DFT results

| crystal | symmetry | system | theory | V/N [Å³/atom] | measured |
|---|---|---|---|---|---|
| ZnGePAs | No. 24 | - | PET-OMAD-S (machine-learned potential) | 21.0 | - |
| ordered ZrTa0.5Nb0.5Ge | No. 71 | -1.5% biaxial strain in the (001) plane | PET-OMat-S (machine-learned potential) | 18.4 | - |
| aluminum thiophosphate | No. 82 | -3% biaxial strain in the (001) plane | r²SCAN | 22.1 | unstrained AlPS4 (P222): volume = 23.99 Å³/atom (diffraction) |
| BaO3 | Aea2 | at 10 GPa | r²SCAN | 14.6 | - |
| LuScGa4S8 | No. 12 | - | HISS | 20.4 | - |
| ordered Sn0.25Si0.75O2 | No. 81 | - | r²SCAN | 16.1 | - |
| ordered HgSi0.5Ge0.5P0.5As1.5 | No. 1 | - | PBEsol | 23.7 | - |
| ordered Mg0.5Zn0.5Se | No. 115 | at 4 GPa | HSE06 | 23.2 | - |
| LuNi4Sn | No. 216 | - | optB88-vdW | 14.3 | volume = 14.18 Å³/atom (diffraction) |
| Cu2TlBSe4 | No. 82 | - | LDA | 19.9 | - |
| TiMo3N4 | No. 164 | - | r2SCAN+SOC | 9.9 | - |
| B3PSb2 | No. 156 | - | PBEsol | 15.7 | - |
| Zn2SnSe4 | No. 82 | - | r²SCAN | 25.6 | - |
| ordered ZrCuGe0.5Si0.5Sb | No. 115 | - | r2SCAN+D3(BJ) | 18.2 | - |
| Ge5Pb3C6 | No. 8 | - | HISS | 17.0 | - |
| CaPdAgSi2 | No. 119 | - | N12 | 17.5 | - |
| antimony trioxide | No. 14 | -2.4% biaxial strain in the (010) plane | PET-OMat-S+D3(BJ) (machine-learned potential) | 15.8 | unstrained Sb2O3 (Fd-3m): volume = 17.34 Å³/atom (diffraction) |
| silica | No. 14 | +1.5% biaxial strain in the (100) plane | non-SCC DFTB (tight binding) | 13.9 | unstrained SiO2 (P3121): volume = 12.58 Å³/atom (diffraction) |
| MgHg2SeTe2 | P3m1 | - | r2SCAN+D3(BJ) | 32.3 | - |
| ordered GaSb0.75As0.25 | No. 156 | - | N12 | 27.1 | - |
| Al4Ga2SbAs5 | R3 | - | HSE06 | 23.9 | - |
| ordered Si0.4Ge0.6 | No. 12 | - | PET-OMAD-S (machine-learned potential) | 21.5 | - |
| D019 Fe3Sn | P63/mmc | +0.5% uniaxial strain along [1-100] | HSE12 | 15.0 | unstrained Fe3Sn (P63/mmc): volume = 13.98 Å³/atom (diffraction) |
| NaAgN2O6 | R-3 | - | r²SCAN | 12.4 | - |
| MgSn2Zn2O5 | No. 160 | - | PBEsol | 14.0 | - |
| Sn5S3Se2 | Immm | - | PBEsol | 24.7 | - |
| HfMoS2Te2 | No. 187 | - | LDA | 21.9 | - |
| Rb3LuCl6 | No. 148 | - | WC | 33.7 | - |
| IrAsTe | No. 31 | +2% biaxial strain in the (100) plane | SCAN+rVV10 | 20.5 | - |
| NiLi7 | No. 225 | - | PBEsol | 15.8 | - |
| TiMnTe4 | No. 164 | at 2 GPa | LDA | 23.7 | - |
| molybdenum diphosphide | No. 12 | at 9 GPa | SevenNet-l3i5 (machine-learned potential) | 14.1 | - |